{"formula": "Co4GeSi3", "sg": "R3", "xc": "HSE06", "computed band gap [eV]": 0.00}
{"formula": "LiNa3S4", "sg": "P-6m2", "case": "-3% strain along the [0001] axis, no transverse cell relaxation", "xc": "r2SCAN", "computed band gap [eV]": 1.62}
{"formula": "Ba2N2Zn", "sg": "I4/mmm", "case": "-3% isotropic strain within the (100) plane", "xc": "PBEsol", "computed band gap [eV]": 0.18}
{"formula": "GeN8Si5", "sg": "I-4", "case": "-0.8% isotropic strain within the (001) plane", "xc": "GFN1-xTB (tight binding)", "computed band gap [eV]": 3.78}
{"formula": "I6Pb2Zn", "sg": "P3m1", "xc": "HSE06@PBE", "computed band gap [eV]": 2.09}
{"formula": "B1 NSc", "xc": "r2SCANh", "remark": "doubtful: the step to a band edge, which was taken from another method's bands, may not hold here", "computed band gap [eV]": 0.95, "expt.": "band gap = 1.2 eV (rock salt, ARPES)"}
{"formula": "In2PSb", "sg": "R3m", "case": "-2.4% [1-100] uniaxial strain", "xc": "PBE", "computed band gap [eV]": 0.00}
{"formula": "calcite-type CMgO3", "xc": "HSE06", "computed band gap [eV]": 7.14}
{"formula": "AsBrMg2", "sg": "R3m", "case": "same cell size and shape as Mg2AsCl", "xc": "HSE06", "computed band gap [eV]": 0.88}
{"formula": "Na4TeO5", "sg": "P-1", "case": "-1.2% biaxial strain in the (100) plane", "xc": "PBE", "computed band gap [eV]": 2.02}
{"formula": "As2Pd", "sg": "C2/c", "xc": "r2SCAN", "computed band gap [eV]": 0.53}
{"formula": "Bi6Se5Te", "sg": "P3m1", "case": "-1% isotropic strain within the (0001) plane", "xc": "PBE+D3(BJ)", "computed band gap [eV]": 0.00}